{"formula": "InAl4BN6", "sg": "P3m1", "xc": "PBE", "harmonic mean of the directional hole effective masses [m_0]": 0.787}
{"formula": "NbSi3C2Ge2", "sg": "Amm2", "xc": "PBE", "mean density of states in a window of roughly ±0.2 eV centred on E_F [states/eV per atom]": 0.326}
{"formula": "hexagonal-diamond Ge", "sg": "P63/mmc", "case": "-0.75% uniaxial strain along [11-20]", "expt.": "unstrained Ge (4-layer polytype, P63/mmc): highest zone-centre phonon = 299 cm⁻¹ (powder, Raman)", "xc": "Tersoff (force field)", "remark": "without LO-TO splitting", "highest optical phonon frequency at Γ [cm⁻¹]": 335}
{"formula": "C15 LaPt2", "sg": "Fd-3m", "xc": "PBEsol", "mean density of states in a window of roughly ±0.2 eV centred on E_F [states/eV per atom]": 0.365}
{"formula": "TlGaPAs", "sg": "R3m", "xc": "PET-OMAD-S (machine-learned potential)", "G_VRH [GPa]": 29.86, "Hill-averaged Young's modulus [GPa]": 76.50, "elastic modulus C11 [GPa]": 105.0, "elastic modulus C12 [GPa]": 38.53, "elastic modulus C13 [GPa]": 29.97, "elastic modulus C33 [GPa]": 117.1}
{"formula": "tantalum niobium carbide (TaNb2C3)", "sg": "P-3m1", "case": "+1.6% (0001) biaxial strain", "xc": "MACE-MPA-0 (machine-learned potential)", "strain energy [meV/atom]": 10.15, "average in-plane stress (tensile positive) [GPa]": 8.773}
{"formula": "rhombohedral LaAlO3", "sg": "R-3c", "expt.": "formation enthalpy = -1801.6 kJ/mol (perovskite, 298 K)", "xc": "AM05", "remark": "doubtful: it includes the strain energy of another functional's geometry", "E_f [eV atom⁻¹]": -3.39}
{"formula": "zinc aluminum selenide (ZnAl2Se4)", "sg": "C2", "expt.": "ZnAl2Se4 (I-4): density = 4.37 g/cm³ (direct experimental density, not x-ray)", "xc": "PBE", "a [Å]": 7.962, "b lattice parameter [Å]": 10.98, "cell length c [Å]": 5.630, "mass per unit volume [g/cm^3]": 4.153, "average nearest-neighbor distance ⟨d_NN⟩ [Å]": 2.435}
{"formula": "Li4SrSe2Br2", "sg": "P4/mmm", "xc": "PET-MAD-S 1.6 (machine-learned potential)", "remark": "without LO-TO splitting", "highest optical phonon frequency at Γ [cm⁻¹]": 444}
{"formula": "potassium lithium palladium bromide (KLiPdBr4)", "sg": "Pmmm", "xc": "PBE", "remark": "without LO-TO splitting", "highest optical phonon frequency at Γ [cm⁻¹]": 251}
{"formula": "zirconium copper germanide (Zr3Cu4Ge2)", "sg": "P-62m", "case": "+2% strain along the [1-100] axis, no transverse cell relaxation", "xc": "PBEsol", "mean density of states in a window of roughly ±0.2 eV centred on E_F [states/eV per atom]": 0.384, "strain energy [meV/atom]": 3.986, "uniaxial stress (+ tensile, − compressive) [GPa]": 4.335}
{"formula": "GeScBiTe4", "sg": "I-4m2", "xc": "r2SCAN", "volume per atom [A^3/atom]": 31.8}
{"formula": "rock salt TlBr", "case": "+1.2% uniaxial deformation along [001]", "expt.": "unstrained TlBr (CsCl type, Pm-3m): band gap = 2.7 eV (approximate)", "xc": "GW (G₀W₀@LDA)", "calculated band-gap energy [eV]": 3.17}
{"formula": "YInGa2Al2P6", "sg": "Cm", "xc": "HSE06@PBE", "calculated direct gap E_g,dir [eV]": 2.019}
{"formula": "hafnium zirconium oxide (HfZrO4)", "sg": "C2/m", "xc": "r2SCAN", "calculated band-gap energy [eV]": 4.72}
{"formula": "fluorite HfO2", "xc": "MS2", "m_e* [m_0]": 0.83}
{"formula": "wurtzite BN", "case": "-1.5% uniaxial deformation along [0001]", "expt.": "unstrained BN (F-43m): volume = 5.91 Å³/atom (diffraction)", "xc": "PBEsol+D3(BJ)", "volume per atom [A^3/atom]": 5.7}
{"formula": "indium aluminum oxide (InAlO3)", "sg": "Cm", "xc": "PBE", "m_e* [m_0]": 0.26}
{"formula": "intermetallic SrZn2Ag", "sg": "P4/mmm", "xc": "PET-OMat-S (machine-learned potential)", "G_VRH [GPa]": 22.27, "Hill-averaged Young's modulus [GPa]": 56.66, "elastic modulus C11 [GPa]": 61.83, "elastic modulus C12 [GPa]": 26.00, "elastic modulus C13 [GPa]": 28.65, "elastic modulus C33 [GPa]": 89.16}
{"formula": "W2Mo2Se7Te", "sg": "Pm", "case": "-1% (001) biaxial strain", "xc": "GFN1-xTB (tight binding)", "volume per atom [A^3/atom]": 19.1}
{"formula": "niobium molybdenum platinum silicide (NbMoPt4Si6)", "sg": "Pm", "xc": "PBE", "E_f [eV atom⁻¹]": -0.63}
{"formula": "intermetallic CoFe", "sg": "R-3m", "xc": "revPBE", "remark": "doubtful: it includes the strain energy of another functional's geometry", "energy difference ΔE with respect to the Amm2 phase [meV/atom]": 81.47}
{"formula": "SnSSe", "case": "2D form", "xc": "PBE", "remark": "doubtful", "CBM depth below vacuum [eV]": 5.19}
{"formula": "intermetallic InAgCu2", "sg": "P-3m1", "xc": "WC", "Fermi-surface average of v_F [10⁵ m/s]": 9.499}